CS₂ (carbon disulfide) (space group Cmce), at 1 GPa by rVV10 (remark: without LO-TO splitting) => top zone-centre optical mode 1513 cm^-1; vs experiment: CS2 (Cmce) at ambient pressure: highest zone-centre phonon 1530 cm⁻¹ (ATR infrared)
C₈H₆S₂ (space group P2₁/c), applied [001]–[010] shear of +1.2% by rVV10 (remark: without LO-TO splitting) => top zone-centre optical mode 3166 cm^-1
Ir₇Ga intermetallic (space group Fm3̄m) by GFN1-xTB (tight binding) (remark: without LO-TO splitting) => top zone-centre optical mode 178 cm^-1
FePd₄Ni₄ intermetallic (space group C2/m) by DFT (PBEsol) (remark: without LO-TO splitting) => top zone-centre optical mode 250 cm^-1
C₄H₇I₂NS₂ (space group Cc), at 2.5 GPa by rVV10 (remark: without LO-TO splitting) => top zone-centre optical mode 3121 cm^-1
tantalum titanium carbide TaTiC (space group R3m) by SevenNet-l3i5 (machine-learned potential) (remark: without LO-TO splitting) => top zone-centre optical mode 653 cm^-1
SrPb4Te2Se3 (space group Cm) by PET-OMat-S (machine-learned potential) (remark: without LO-TO splitting) => top zone-centre optical mode 159 cm^-1
Ti₅Ru₃ intermetallic (space group Im3̄m) by PET-OMat-S (machine-learned potential) (remark: without LO-TO splitting) => top zone-centre optical mode 311 cm^-1
AgIn3Sb2Te2 (space group P-4m2) by DFT (r2SCAN) (remark: without LO-TO splitting) => top zone-centre optical mode 181 cm^-1
tin silicide SnSi₇ (space group P4̄m2) by DFT (r2SCAN) (remark: without LO-TO splitting) => top zone-centre optical mode 494 cm^-1
Mo₃Au₅ intermetallic (space group Cmmm) by PET-OMat-S (machine-learned potential) (remark: without LO-TO splitting) => top zone-centre optical mode 189 cm^-1
Sr4Al5Zn (space group Amm2) by SevenNet-0 (machine-learned potential) (remark: doubtful: it relaxed to a cell whose proportions differ from the given one's by over 8%; without LO-TO splitting) => top zone-centre optical mode 298 cm^-1
BiGeIn₃ (space group P2₁/m) by DFT (r2SCAN) (remark: without LO-TO splitting) => top zone-centre optical mode 157 cm^-1
TaNi5 (space group F-43m) by EAM (force field) (remark: without LO-TO splitting) => top zone-centre optical mode 463 cm^-1
YRu intermetallic (space group Pm3̄m) by PET-OMAD-S (machine-learned potential) (remark: without LO-TO splitting) => top zone-centre optical mode 165 cm^-1
Fe₂Co₃PdNi₂ intermetallic (space group Cmmm) by DFT (r2SCAN) (remark: without LO-TO splitting) => top zone-centre optical mode 282 cm^-1
PbBiAsS5 (space group P-1) by DFT (PBEsol) (remark: without LO-TO splitting) => top zone-centre optical mode 413 cm^-1
palladium indium tin antimonide Pd₄In₂SnSb (space group Pm) by MACE-MPA-0 (machine-learned potential) (remark: doubtful: it relaxed to a cell whose proportions differ from the given one's by over 8%; without LO-TO splitting) => top zone-centre optical mode 163 cm^-1
RuVCoGa intermetallic (space group F4̄3m) by MACE-MPA-0 (machine-learned potential) (remark: without LO-TO splitting) => top zone-centre optical mode 235 cm^-1
aluminum oxide Al₆O (space group R3̄m) by DFT (r2SCAN) (remark: without LO-TO splitting) => top zone-centre optical mode 676 cm^-1
sodium lead gallium oxide NaPb₂GaO₄ (space group I4̄2m) by MACE-MPA-0 (machine-learned potential) (remark: without LO-TO splitting) => top zone-centre optical mode 522 cm^-1
CCl₃F₃Si (space group C2/m), at 1.5 GPa by r2SCAN+D3(BJ) (remark: without LO-TO splitting) => top zone-centre optical mode 1208 cm^-1
Y4SnN5 (space group I4/m) by PET-MAD-S 1.6 (machine-learned potential) (remark: without LO-TO splitting) => top zone-centre optical mode 476 cm^-1
CB4Cl6O (space group R3m) by HSE06+D3 (remark: without LO-TO splitting) => top zone-centre optical mode 2250 cm^-1